DFT results

Task: estimate the HSE06+BSE result for M-type lutetium orthotantalate in C2/c (remark: doubtful).
Answer: binding energy of the lowest direct exciton 0.813 eV and refractive index at 589 nm with excitons 2.188

Q: What does DFT (r2SCAN) give for potassium azide in R-3m?
A: The volume is 20.3 Å³/atom.
When KN3 (I4/mcm) is measured, the volume is 16.62 Å³/atom (diffraction).

Q: What does hybrid DFT (HSE06) give for KRbTl2O2 in Cm (remark: without LO-TO splitting)?
A: The highest zone-center phonon frequency is 366 cm-1.

Task: estimate the WC result for TaHfMoRh in P4mm (remark: doubtful).
Answer: mean Fermi velocity 3.231 10⁵ m/s

Q: What does optB86b-vdW give for BaPt4Cd in F-43m?
A: The calculated band gap is 0.00 eV.

Q: What does r2SCAN+D3(BJ) give for germanium(IV) oxide in Cc (remark: doubtful: it includes the strain energy of another functional's geometry)?
A: The formation energy is -1.74 eV/atom.
Experiment gives GeO2 (quartz type, P3121) a formation enthalpy of -131.7 kcal/mol.

Q: What does DFT (r2SCAN) give for Li2GaBSe4 in I-4 (remark: without LO-TO splitting)?
A: The highest zone-center phonon frequency is 558 cm-1.

Task: estimate the MACE-MPA-0 (machine-learned potential) result for ZnRh2NiC in P4/mmm.
Answer: volume 12.1 Å³/atom

Q: What does optB88-vdW give for ordered GeSe0.75S0.25 in Cm (remark: doubtful: it includes the strain energy of another functional's geometry)?
A: The formation energy is -0.21 eV/atom.

Q: What does HSE12s+SOC give for LaSc5N6 in P-3m1?
A: The volume is 12.3 Å³/atom.

Task: estimate the hybrid DFT (HSE06) result for YSbO4 in Cmmm.
Answer: mean electron effective mass 0.33 m_e

Task: estimate the MACE-MPA-0 (machine-learned potential) result for CuZn3Te4 in P-43m (remark: without LO-TO splitting).
Answer: highest zone-center phonon frequency 165 cm-1

Task: estimate the DFT (PBEsol) result for Mg2Zn2SnSiO8 in C2/m.
Answer: volume 10.5 Å³/atom

Q: What does PET-OMat-S (machine-learned potential) give for Ca2AgIn in P4/mmm (remark: without LO-TO splitting)?
A: The highest zone-center phonon frequency is 184 cm-1.

Task: estimate the HISS+SOC result for cubic lutetium dihydride.
Answer: calculated band gap 0.00 eV
In the lab, it shows a band gap of 0 eV (cubic fluorite, metallic, no gap).

Task: estimate the hybrid DFT (HSE06) result for Nb in Fddd (+1.5% biaxial strain in the (010) plane, other dimensions held).
Answer: calculated band gap 0.00 eV
When unstrained Nb (phase not stated) is measured, the band gap is 0 eV (a metal, no gap).

Task: estimate the DFT (PBEsol) result for InHCl in I4/mmm (P = 6 GPa).
Answer: lowest optical phonon at the zone centre (negative if imaginary) 41.58 cm⁻¹

Task: estimate the HSE06+D3 result for HfSe2I2 in C2/m.
Answer: density 5.954 g/cm³, mean distance to the nearest neighbour 2.635 Å, lattice constant a 7.248 Å, lattice constant b 12.66 Å, lattice constant c 7.662 Å and β of the conventional cell 110.5 °

Q: What does DFT (PBEsol) give for NaK2OCl in P4/mbm?
A: The density is 2.131 g/cm³, the mean distance to the nearest neighbour is 2.579 Å, the lattice constant a is 7.359 Å, the lattice constant c is 4.392 Å and the mean distance from the Na site to its 2 nearest neighbours is 2.196 Å.

Q: What does hybrid DFT (HSE06) give for Ba3InN3 in P6_3/m?
A: The calculated smallest direct gap is 1.194 eV.

Task: estimate the DFT (PBEsol) result for Al5C3N in P63mc (+1% uniaxial strain along [11-20]).
Answer: static dielectric constant 15.5

Task: estimate the DFT (PBEsol) result for Ba2CuO3 in Immm (-0.5% uniaxial strain along [001]).
Answer: lowest optical phonon at the zone centre (negative if imaginary) 88.74 cm⁻¹

Task: estimate the MACE-MPA-0 (machine-learned potential) result for LaHfNi2Ge2 in P-3m1.
Answer: formation energy -0.78 eV/atom

Q: What does DFT (r2SCAN) give for LiYTeSe in R3m?
A: The volume is 26.0 Å³/atom.

Q: What does DFT (PBEsol) give for chalcopyrite copper aluminium disulphide in I-42d ((110) plane strained biaxially by +3%, remaining dimensions unchanged)?
A: The lowest optical phonon at the zone centre (negative if imaginary) is 80.14 cm⁻¹.

Q: What does r2SCAN+D3(BJ) give for Sc2SeSCl2 in Pmm2?
A: The volume is 23.8 Å³/atom.

Task: estimate the SevenNet-l3i5+D3(BJ) (machine-learned potential) result for SeP2O6F2 in P-3.
Answer: bulk modulus 31 GPa

Task: estimate the DFT (PBEsol) result for Mg2HfZrN4 in P2/m.
Answer: hole mass (harmonic mean over directions) 0.463 m_e, shear modulus (Hill average) 135.0 GPa, Young's modulus (Hill average) 327.4 GPa, Poisson's ratio (Hill average) 0.213, longitudinal speed of sound in a polycrystal 7.306 km/s and transverse speed of sound in a polycrystal 4.414 km/s

Task: estimate the optB88-vdW result for Ba2Sc2O5 in P4/mmm (remark: doubtful: it includes the strain energy of another functional's geometry).
Answer: formation energy -3.48 eV/atom

Q: What does DFT (r2SCAN) give for GaAl6As5Sb2 in R3m?
A: The mean electron effective mass is 0.11 m_e.

Q: What does hybrid DFT (HSE06) give for Cd2Zn4SeS5 in P1?
A: The formation energy is -0.89 eV/atom.

Task: estimate the DFT (r2SCAN) result for hcp elemental rhodium in P6_3/mmc.
Answer: lattice constant a 2.704 Å, lattice constant c 4.349 Å, density 12.41 g/cm³, mean distance to the nearest neighbour 2.677 Å, shortest distance from Rh to its first shell of neighbours 2.677 Å and longest distance from Rh to its first shell of neighbours 2.704 Å
Measurements on Rh (fcc, Fm-3m) find a density of 12.4 g/cm³ (298 K).